Calculated properties

Compound & Symmetry & Case & Functional & Remark & Result & expt. \\
\hline
YCl3 & P63/m & at 1 GPa & r²SCAN & doubtful & hole effective mass mh* harmonically averaged over directions 2.067 m_e & - \\
PdAuSn8 & C222 & -1% biaxial strain in the (001) plane & PET-OMAD-S (machine-learned potential) & - & volume 23.9 Å^3/atom & - \\
IrCuAl & C2/m & at 4 GPa & r²SCAN & - & unit-cell parameter a 8.649 Å; b 4.189 Å; unit-cell parameter c 4.991 Å; theoretical density 12.09 g/cm3; mean distance to the closest neighbouring atom 2.489 Å; shortest Ir nearest-neighbour distance 2.492 Å & - \\
GePb2C2 & R3m & at 3 GPa & rVV10 & - & relative volume change -5.442 % & - \\
Ga4Se3S & P3m1 & +1.2% shear strain between [11-20] and [0001] & LDA & - & theoretical band gap 0.79 eV & - \\
ZrTaSi2 & P21/m & - & PET-OMat-S (machine-learned potential) & - & volume 16.4 Å^3/atom & - \\
Mg2CoSi2O7 & P-421m & - & PBE+U & - & formation energy from the elements -2.75 eV per atom & - \\
Al4P2AsSb & R3m & - & GGA-PBE & doubtful & relative permittivity εr (electronic contribution, averaged over directions) 9.516; mean long-wavelength refractive index 3.085 & - \\
TaNbAsP & Imm2 & - & vdW-DF & doubtful: the average over energy may be far from the value at the Fermi level itself, and can even change the other way & density of states within about 0.2 eV of the Fermi energy 0.165 states/eV per atom & - \\
SnGeSSe & Pmc21 & - & GLLB-SC & - & theoretical Eg (direct) 1.688 eV & - \\
RuNi & P4/mmm & +3% uniaxial strain along [100] & GGA-PBEsol & - & lowest zone-center optical phonon frequency (negative if imaginary) 184.8 cm-1 & - \\
HfTi2SiO8 & Pmmm & at 7.5 GPa & LAK & - & effective mass of electrons 1.11 m_e & - \\
Rb2VF5 & Cmcm & - & r²SCAN & - & largest single-site spin moment (m_max) 1.840 μ_B & - \\
ReMoS2Se2 & P3m1 & - & GGA-PBE & doubtful: it includes the strain energy of another functional's geometry & formation energy from the elements -0.46 eV per atom & - \\
VRh2Sn & I4/mmm & +1% biaxial strain in the (001) plane & SCAN & - & theoretical band gap 0.00 eV & - \\
ZnGeO2 & P4mm & - & rev-vdW-DF2 & doubtful & hole effective mass mh* harmonically averaged over directions 0.887 m_e & - \\
Ru2CoPdSi8 & P2/m & - & LDA & - & mean Pd-site bond distance (CN = 8) 2.490 Å & - \\
rock-salt YAs & Fm-3m & on the lattice of YP & GGA-PBEsol & - & K0 112 GPa & - \\
ordered Na0.5Li0.5Pd3 & C2/m & -1% biaxial strain in the (001) plane & PET-OMat-S (machine-learned potential) & - & volume 15.3 Å^3/atom & - \\
Ba2LaPO6 & Fm-3m & - & SevenNet-0 (machine-learned potential) & - & volume 14.4 Å^3/atom & - \\
MgZnO2 & Cmmm & +0.8% biaxial strain in the (001) plane & PBE+D3 & without LO-TO splitting & top zone-centre optical mode 585 cm-1 & - \\
ZrHfMo4N6 & P-3m1 & -3% uniaxial strain along [0001] & PET-MAD-S 1.6 (machine-learned potential) & - & volume 10.6 Å^3/atom & - \\
SnPtS4 & P2/m & -2% biaxial strain in the (001) plane & PBE+D3(BJ) & - & theoretical band gap 0.61 eV & - \\
Ba2ZrTiO6 & P4/mmm & +1.2% shear strain between [100] and [001] & PET-OMat-S (machine-learned potential) & - & energy relative to the unstrained structure 0.618 meV/atom; shear stress τ 1.165 GPa & - \\
Mg6SnZnSe8 & C2/m & - & GLLB-SC & - & hole effective mass mh* harmonically averaged over directions 0.624 m_e & - \\
CoSbS & P213 & -1.6% biaxial strain in the (001) plane & GGA-PBEsol & - & theoretical Eg (direct) 0.661 eV & unstrained CoSbS (Pbca): band gap = 0.62 eV (single crystal, 10 K, absorption edge in optical conductivity) \\
WRuIr2O8 & Pmmm & -4.5% biaxial strain in the (001) plane & SevenNet-l3i5 (machine-learned potential) & - & energy relative to the unstrained structure 86.05 meV/atom; average in-plane stress (tensile positive) -30.61 GPa & - \\
hexagonal BN & - & +2% biaxial strain in the (0001) plane & HSE06@PBE & - & theoretical Eg (direct) 4.675 eV & BN (hexagonal (h-BN), P63/mmc): smallest direct gap = 6.4 eV (film, 300 K, photocurrent spectroscopy) \\
Ge2PBr & - & two-dimensional (2D) nanosheet, +2.4% uniaxial strain along a shortest lattice vector & GGA-PBE & - & hole effective mass mh* harmonically averaged over directions 0.384 m_e; energy relative to the unstrained structure 3.463 meV/atom; uniaxial stress (tension positive) 2.105 N/m & - \\
ordered Hf0.5Ti0.5O2 & P4/nbm & started as P4/nbm & PW91 & - & volume 10.6 Å^3/atom & - \\
wurtzite CdS & P63mc & +2.4% uniaxial strain along [0001], other dimensions held & GGA-PBEsol & - & mean distance to the closest neighbouring atom 2.540 Å; shortest S nearest-neighbour distance 2.540 Å; longest center-to-vertex distance in the S coordination polyhedron 2.554 Å & - \\
Li2Ce & Fd-3m & - & SevenNet-l3i5 (machine-learned potential) & - & K0 19 GPa & - \\